Computed values

| Compound | Symmetry | Functional | Remark | Maximum zone-center phonon frequency (no LO-TO splitting) [cm⁻¹] | experiment |
|---|---|---|---|---|---|
| lithium hexafluoroarsenate(V) | R-3 | GGA-PBEsol | without LO-TO splitting | 665 | highest zone-centre phonon = 712 cm⁻¹ (powder, infrared absorption) |